First-principles data

Cd1 Cu2 S4 Si1 (space group No. 31), Ta_Cd, site fraction 1/4
functional: evGW0@r2SCAN
calculated max. energy gap near EF: 0.763 eV
calculated E_gap (HOMO-LUMO): 0.562 eV
measured: undoped Cd1 Cu2 S4 Si1 (wurtz-stannite, Pmn21): band gap = 2.45 eV (300 K, indirect)

α-GeTe (space group R3m), Fe substituting for Ge, 12.5% Fe
functional: r2SCANh
calculated max. energy gap near EF: 0.374 eV
calculated E_gap (HOMO-LUMO): 0.000 eV
total magnetic moment per cell: 4 μ_B
maximum spin magnetic moment on a single atom: 3.430 μ_B
measured: undoped GeTe (R3m): optical gap = 0.5 eV

ordered In0.125Ga0.875As0.125P0.875 (space group No. 6), middle pair
functional: evGW@r2SCAN
calculated max. energy gap near EF: 1.874 eV
calculated E_gap (HOMO-LUMO): 1.874 eV

Ge1 Se1, sheet
functional: HISS
calculated max. energy gap near EF: 3.261 eV
calculated E_gap (HOMO-LUMO): 3.261 eV

Au1 Br4 Tl1 (space group No. 12)
functional: hybrid DFT (HSE06)
calculated max. energy gap near EF: 2.026 eV
calculated E_gap (HOMO-LUMO): 1.506 eV

Br3 Ca1 K1 (space group No. 148)
functional: hybrid DFT (HSE06)
calculated max. energy gap near EF: 5.945 eV
calculated E_gap (HOMO-LUMO): 5.945 eV

ordered Sc0.125Ga0.125Al0.75N (space group No. 6)
functional: HISS
calculated max. energy gap near EF: 5.787 eV
calculated E_gap (HOMO-LUMO): 5.787 eV

Na2AgCl3 (space group C2/m)
functional: LDA (VWN)
calculated max. energy gap near EF: 2.176 eV
calculated E_gap (HOMO-LUMO): 2.176 eV

cubic BAs (space group F-43m), Cr substituting for B, 1 in 27
functional: r2SCAN+rVV10
calculated max. energy gap near EF: 0.315 eV
calculated E_gap (HOMO-LUMO): 0.000 eV
measured: undoped BAs (zincblende, F-43m): band gap = 1.82 eV

wolframite-type InVO4, Br_O (2-fold site), site fraction 1/16
functional: DD-r2SCANH
calculated max. energy gap near EF: 2.873 eV
calculated E_gap (HOMO-LUMO): 2.873 eV
total magnetic moment per cell: 1 μ_B
maximum spin magnetic moment on a single atom: 0.829 μ_B

CsMg2Zn2As3 (space group P-4m2), neutral Cs interstitial, 32-atom cell
functional: hybrid DFT (HSE06)
calculated max. energy gap near EF: 1.001 eV
calculated E_gap (HOMO-LUMO): 0.000 eV

Cu1 O3 Si1 (space group No. 51)
functional: HSE03
remark: not the ground state; doubtful
calculated max. energy gap near EF: 3.471 eV
measured: Cu1 O3 Si1 (dehydrated dioptase, R-3): band gap = 3.52 eV (powder, 300 K, UV-VIS reflectance)